First-principles data

Task: estimate the HSEsol result for orthorhombic Cs₂HgSn (No. 63).
Answer: theoretical Eg^dir 0.61 eV, theoretical band gap with SOC 0.59 eV, density 5.44 g/cm^3 and formation energy ΔEcp relative to the most competing phases -31 meV per atom

Q: What does r2SCAN meta-GGA give for monoclinic LaMoN₃ (No. 15)?
A: The theoretical Eg^dir is 2.44 eV.

Task: estimate the HSE06 hybrid DFT result for orthorhombic Ca₂Mn₂N₃H (No. 63).
Answer: theoretical Eg^dir 1.63 eV

Q: What does HSE06 hybrid DFT give for dwornikite (NiSO₄·H₂O)?
A: The theoretical Eg^dir is 5.58 eV.

Task: estimate the HSE06 hybrid DFT result for orthorhombic Cs₂KOsO₆ (No. 42).
Answer: theoretical Eg^dir 2.89 eV and density 5.15 g/cm^3

Task: estimate the r2SCAN meta-GGA result for orthorhombic BeNiCr₂O₅ (No. 55).
Answer: theoretical Eg^dir 1.96 eV

Q: What does HSE06 hybrid DFT give for CuBe2P2N5 (C2)?
A: The theoretical Eg^dir is 3.68 eV.

Q: What does HSE06 hybrid DFT give for NiWN2 (P63/mmc)?
A: The theoretical Eg^dir is 0.25 eV.

Q: What does r²SCAN+rVV10 give for monoclinic tungsten triselenide (No. 3)?
A: The theoretical Eg^dir is 1.10 eV.

Task: estimate the r²SCAN+U result for FeF4 (P21/c).
Answer: theoretical Eg^dir 1.89 eV

Task: estimate the HSE06 hybrid DFT result for tetragonal lithium orthophosphate (No. 121).
Answer: theoretical Eg^dir 8.59 eV
Experiment gives Li3PO4 (Pnma) an optical gap of 8.37 eV (single crystal, 78 K, optical absorption edge at K = 100 cm-1).

Task: estimate the r²SCAN+rVV10 result for triclinic YReNSeF₂ (No. 2).
Answer: theoretical Eg^dir 1.57 eV

Task: estimate the r²SCAN+U result for orthorhombic ZrTiVO₆ (No. 40).
Answer: theoretical Eg^dir 1.25 eV

Q: What does HSE06 hybrid DFT give for Ba4BiFe5O13 (P63mc)?
A: The theoretical Eg^dir is 2.73 eV.

Q: What does HSE06 hybrid DFT give for monoclinic K₅Ti₂F₁₃ (No. 8)?
A: The theoretical Eg^dir is 4.90 eV.

Q: What does HSE06 hybrid DFT give for luzonite-type In₀.₂₅Ga₀.₇₅As?
A: The theoretical Eg^dir is 1.00 eV and the theoretical band gap with SOC is 0.88 eV.
When In0.25Ga0.75As (alloy, F-43m) is measured, the band gap is 1.18 eV (film, strained on GaAs, optical measurement).